According to DFT-r2SCAN, Ca2O6SnTi [P4/mmm] (remark: doubtful: it includes the strain energy of another functional's geometry) has an enthalpy of formation of -2.84 eV atom⁻¹.

At the HSE06@PBE level, HfO9Sr3Zr2 [P4/mmm] (+2% [001] uniaxial strain) shows a computed direct gap Eg,dir of 5.578 eV.

According to DFT-PBE, Br8Cs4FeLi [P4/mmm] (ε_biax = +4.5% in the (001) plane) has a magnetic moment per atom of 0.21 μ_B/atom.

According to DFT (LDA), AgAsClIn [I2_12_12_1] (ε_biax = -1.5% in the (001) plane) has a mean atomic volume of 25.6 Å3/atom.

At the DFT-r2SCAN level, Mo [Im-3m] shows an electronic DOS in a window of about ±0.2 eV centered on the Fermi energy of 0.572 states/eV per atom and a mean Fermi speed of 8.193 10⁵ m/s.

According to DFT-r2SCAN, zinc-blende ZnS [F-43m] (-2.4% [110] uniaxial strain) has a strain energy of 3.839 meV/atom and a uniaxial stress σ (positive in tension) of -2.492 GPa.

At the DFT-PBE level, rock-salt scandium(III) nitride [Fm-3m] shows a longitudinal wave velocity of the polycrystalline aggregate of 9.824 km s⁻¹, a transverse elastic wave velocity in the polycrystal of 6.088 km s⁻¹ and an elastic Debye temperature θD of 887.0 K. Measurements on it find a Debye temperature of 721 K.

According to DFT-PBE, CoFe2Ni [P2/m] has a minimum first-shell distance around Co of 2.433 Å and a maximum first-shell bond length around cobalt of 2.474 Å.

According to DFT-r2SCAN, thallium bismuth diselenide (TlBiSe2) [R-3m] has a m.p. of 1007 K. In experiments on TlBiSe2 (R-3m), the melting point is 995 K (Tl2Se-Bi2Se3 phase diagram).

According to DFT-r2SCAN, ordered InP0.5As0.5 [P3m1] has an arithmetic mean of the Voigt and Reuss shear moduli of 30.98 GPa, an E_VRH of 79.75 GPa, a C11 of 107.2 GPa, a C12 of 45.33 GPa and a C13 of 33.04 GPa.

According to PBE+D3(BJ), InGaS2 [P-6m2] (remark: without LO-TO splitting) has a highest optical phonon frequency at Γ of 333 1/cm.

At the DFT-r2SCAN level, delta-gallium sesquioxide (remark: doubtful) shows a harmonic average of the effective mass of holes over crystal directions of 1.924 m_e.

According to DFT-PBEsol, rock-salt lead monotelluride [Fm-3m] has a computed direct gap Eg,dir of 0.649 eV. When PbTe (Fm-3m) is measured, the smallest direct gap is 0.32 eV (rocksalt, 300 K).

At the DFT-PBEsol level, Ba2O6RuTa [P4/mmm] shows a mean atomic volume of 13.1 Å3/atom.

According to MACE-MPA-0 (machine-learned potential), SiYb [Cmcm] has a mean atomic volume of 22.7 Å3/atom.

According to SevenNet-0 (machine-learned potential), HfO8SiZn4 [I-4] has a C44 of 33.71 GPa, a ν_VRH of 0.384, a longitudinal wave velocity of the polycrystalline aggregate of 5.253 km s⁻¹, a transverse elastic wave velocity in the polycrystal of 2.283 km s⁻¹ and an elastic Debye temperature θD of 326.9 K.